Simulation summary

SevenNet-l3i5 (machine-learned potential) predicts that Ge3CO8 (Cmmm) (remark: doubtful: it relaxed to a cell whose proportions differ from the given one's by over 8%) has a volume of 9.5 Å³ per atom.
In experiments on BaTiO3 (Pm-3m), the volume is 12.87 Å³/atom (diffraction). PBEsol predicts that cubic perovskite barium metatitanate has a volume of 12.5 Å³ per atom.
MACE-MPA-0+D3(BJ) (machine-learned potential) predicts that rhombohedral Ga3ScO6 (R3, #146) (R3 order with 50% unlike pairs) has a volume of 10.3 Å³ per atom.
PBE predicts that orthorhombic SnWO5 (Pmn21, #31) has a volume of 14.5 Å³ per atom.
PBE gives monoclinic Si7Ge4Sn3 (Cm, #8) (+3.6% biaxial strain in the (010) plane) a volume of 25.7 Å³ per atom.
r2SCAN gives Cd5HgS6 (P3m1) a volume of 25.6 Å³ per atom.
PET-OMat-S (machine-learned potential) predicts that rhombohedral Zr2MoRh3 (R-3m, #166) has a volume of 17.0 Å³ per atom.
r2SCAN gives MgVAsO6 (Cm) a volume of 12.2 Å³ per atom.
PBEsol gives hexagonal LaRh3Ga2 (P6/mmm, #191) (-1% biaxial strain in the (0001) plane) a volume of 16.9 Å³ per atom.
PBEsol gives ZrTiO4 (P-4m2) a volume of 10.4 Å³ per atom.
EAM (force field) predicts that monoclinic Cu5Pt3Ni2 (P2/m, #10) (remark: doubtful: it relaxed to a cell whose proportions differ from the given one's by over 8%) has a volume of 12.0 Å³ per atom.
PET-MAD-S 1.6 (machine-learned potential) gives tetragonal ordered Hf0.25Zr0.75N (P4/mmm, #123) (-1.2% biaxial strain in the (001) plane) a volume of 11.8 Å³ per atom.
GFN1-xTB (tight binding) gives rhombohedral WSSe (R3m, #160) a volume of 17.5 Å³ per atom.
PET-MAD-S 1.6 (machine-learned potential) gives tetragonal SbGa2AlN4 (P-42m, #111) a volume of 12.6 Å³ per atom.
In experiments on unstrained TiO2 (P42/mnm), the volume is 10.38 Å³/atom (diffraction). PBEsol predicts that titanium(IV) oxide(B) (-3% biaxial strain in the (001) plane) has a volume of 11.5 Å³ per atom.
PBE+D3(BJ) predicts that Sn3GeS8 (P2/m) has a volume of 21.8 Å³ per atom.